Computed values

LiBBr4 (Cmcm) | r2SCAN, of the electrons alone | refractive index (RI) 1.794 | birefringence δ 0.059
LiLa2SbO6 (C2/m, no. 12) | r2SCAN, of the electrons alone, at long wavelengths | refractive index (RI) 2.055 | birefringence δ 0.062
Y2(SO4)3 (C222, no. 21) | r2SCAN, of the electrons alone, at long wavelengths | refractive index (RI) 1.595 | birefringence δ 0.102
Pb2CdF6 (Immm, no. 71) | r2SCAN, of the electrons alone, at long wavelengths | refractive index (RI) 1.752 | birefringence δ 0.009 [lab value: Pb2CdF6 (alloy, Fm-3m): refractive index 1.7049 (at 632.8 nm, 293 K, prism refractometer)]